formula; space group; case; functional; remark; result; lab value
Si5Ge7; P3; -; DFT (PBE); -; ΔE_f 0.03 eV/atom; -
CuGa4; Im-3m; -; r2SCAN meta-GGA; -; density of states N(E) averaged over approximately E_F ± 0.4 eV 0.375 states/eV per atom; -
Mn6ZnGeC2; P4/mmm; [100], [001] shear strain component = +2.25%; PW91; -; "density of states N(E) averaged over approximately E_F ± 0.2 eV 0.755 states/eV per atom; spin polarisation near the Fermi level -44.58 %; maximum atom-resolved spin moment 2.331 μB"; -
W4VN5; I4/m; at 3 GPa; DFT (PBEsol); doubtful; "density of states N(E) averaged over approximately E_F ± 0.2 eV 0.538 states/eV per atom; maximum atom-resolved spin moment 1.720 μB"; -
ErNbO4; I-4m2; -; DFT (PBEsol); -; "density of states N(E) averaged over approximately E_F ± 0.2 eV 1.069 states/eV per atom; spin polarisation near the Fermi level -100 %; maximum atom-resolved spin moment 2.858 μB"; -
BaSrTi2O6; P4mm; under uniaxial strain of -0.8% in the [110] direction; DFT (PBEsol); -; "lattice constant a 3.922 Å; c lattice constant 7.964 Å; crystal density 5.648 g cm⁻³; average nearest-neighbor distance 2.080 Å; minimum first-shell coordination distance d_min of Sr 2.692 Å; largest Sr–ligand distance in the first coordination shell 2.806 Å"; -
Al4PAs2Sb; Pm; -2.25% biaxial strain in the (010) plane, other dimensions held; MS2; -; theoretical VBM–CBM gap 1.18 eV; -
PtIn2; Fm-3m; -; r2SCAN meta-GGA; -; mean atomic volume 21.8 Å³ per atom; volume = 21.37 Å³/atom (diffraction)
RhTi5Al6; P4/mmm; -; DFT (PBE); -; density of states N(E) averaged over approximately E_F ± 0.4 eV 0.781 states/eV per atom; -
NaP2BiSe6; P2_1; (001) in-plane biaxial strain of +1%; DFT (PBE); -; "orientationally averaged effective hole mass (harmonic average) 1.276 m₀; strain energy E_s 0.476 meV per atom; avg. in-plane stress (+ = tension) 0.321 GPa"; -
ordered Sc0.8In0.2N; C2/m; under uniaxial strain of +0.8% in the [001] direction; DFT (PBEsol); -; theoretical VBM–CBM gap 0.64 eV; -
Ga2AlInAsBi3; Cm; -; DFT-LDA; -; ΔE_f 0.00 eV/atom; -
Ca3BaS; Pm-3m; -; DFT (PBE); -; bulk modulus 23 GPa; -
purple plague (AuAl2); -; -; PET-OMat-S (machine-learned potential); -; mean atomic volume 18.5 Å³ per atom; volume = 18.00 Å³/atom (diffraction)
BiInSb2Te6; Cm; -; PBE+D3(BJ); -; mean atomic volume 31.7 Å³ per atom; -
Mo2TiS5Se; P3m1; -; PBE+D3(BJ); -; "crystal density 4.991 g cm⁻³; average nearest-neighbor distance 2.420 Å; lattice constant a 3.221 Å; c lattice constant 17.74 Å; mean Ti-site bond distance (CN = 6) 2.406 Å"; -
MgBe2P2; P-3m1; -; HSE06@PBE; -; theoretical minimum direct band gap 3.560 eV; -
TaVWN3; Amm2; -; r2SCAN meta-GGA; -; mean atomic volume 9.9 Å³ per atom; -
NaBa2Ta3O10; P4/mmm; -; SevenNet-l3i5+D3(BJ) (machine-learned potential); without LO-TO splitting; maximum zone-center phonon frequency (no LO-TO splitting) 914 cm⁻¹; -
Cu2PI; P-6m2; -; DFT-LDA; -; mean atomic volume 21.1 Å³ per atom; -
Sc2Y2AlN5; R3m; -; DFT (PBEsol); -; "crystal density 5.115 g cm⁻³; average nearest-neighbor distance 2.252 Å; lattice constant a 3.232 Å; c lattice constant 39.28 Å; mean Y-site bond distance (CN = 6) 2.357 Å"; -
Al3Si6N11; P4bm; -; PBE+rVV10L; -; theoretical minimum direct band gap 1.228 eV; -
Ge2P2Te; -; two-dimensional (2D) nanosheet, both in-plane lattice constants changed by -1.2%; MACE-MPA-0 (machine-learned potential); -; lowest optical-branch frequency at the BZ center (negative for an imaginary mode) 20.70 cm⁻¹; -
ordered In0.75Al0.25P; Pm; with the lattice vectors of In3AlAs4; rev-vdW-DF2; -; orientationally averaged effective hole mass (harmonic average) 0.115 m₀; -